Simulation summary

Q: What does PET-MAD-S 1.6 (machine-learned potential) give for GaAl2BSb4 in P3m1?
A: The average volume per atom is 26.4 Å3/atom.

Q: What does PBEsol give for Li2CoCl4 in Cmmm?
A: The largest atomic spin magnetic moment is 2.463 μ_B.
When it is measured, the ordered moment is 2.19 μB (for Co, in a crystal that orders only below 7 K, at 3.5 K, by neutron diffraction, on a powder).

Q: What does r2SCAN give for BaZrO2Se in P4/mmm (remark: without LO-TO splitting)?
A: The maximum zone-center phonon frequency (no LO-TO splitting) is 334 1/cm.

Q: What does PBE+U give for BeEu3Pd8 in P63/mmc?
A: The unit cell dimension a is 5.535 Å and the lattice constant c is 17.30 Å.

Task: estimate the PBE0 result for ordered In0.75Al0.25Sb in Pmm2 (+0.75% (100) biaxial strain).
Answer: computed bandgap 1.36 eV

Task: estimate the PBEsol result for LaYAl2O6 in I-42m (at 4 GPa).
Answer: average volume per atom 10.3 Å3/atom

Q: What does CHGNet 0.3.0 (machine-learned potential) give for PbSb2O6-type CaSb2O6 ((10-10)-plane biaxial strain: +2.4%, cell clamped out of plane)?
A: The elastic strain energy is 8.968 meV/atom and the mean in-plane normal stress in the tension-positive convention is 3.963 GPa.

Q: What does LDA give for PtNiTe2 in R3m (remark: without LO-TO splitting)?
A: The maximum zone-center phonon frequency (no LO-TO splitting) is 241 1/cm.

Q: What does PBEsol give for AlHf2TaO8 in I-4?
A: The computed minimum direct energy gap is 3.670 eV.

Task: estimate the r2SCAN result for AgLiTa2S6 in Cmmm.
Answer: average volume per atom 20.1 Å3/atom

Q: What does r2SCAN give for Ni3Ag3In2 in R3m (under an applied pressure of 3 GPa)?
A: The unit cell dimension a is 4.392 Å, the lattice constant c is 21.74 Å, the theoretical density is 10.00 g/cm^3, the mean nearest-neighbour distance is 2.582 Å and the average distance from the Ag site to its 8 nearest neighbors is 2.743 Å.

Q: What does PBEsol give for La2NBr3 in Ibam (at 3 GPa)?
A: The hole conductivity effective mass (directional harmonic mean) is 0.722 m_0.

Task: estimate the optB88-vdW result for TaB in Fm-3m.
Answer: density of states within about 0.2 eV of the Fermi energy 0.185 states/eV per atom and average Fermi velocity 6.041 10⁵ m/s

Task: estimate the optB88-vdW result for cubic LaAlO3 in Pm-3m.
Answer: heat of formation -3.67 eV/atom
In the lab, LaAlO3 (R-3c) shows a formation enthalpy of -3.7185 eV/atom (298 K).

Q: What does PBEsol give for In2GaAlO6 in R3?
A: The hole conductivity effective mass (directional harmonic mean) is 1.932 m_0.

Task: estimate the LDA result for SbVTe4 in P-6m2.
Answer: density of states within about 0.2 eV of the Fermi energy 0.612 states/eV per atom, spin polarisation near the Fermi level -25.12 % and largest atomic spin magnetic moment 0.749 μ_B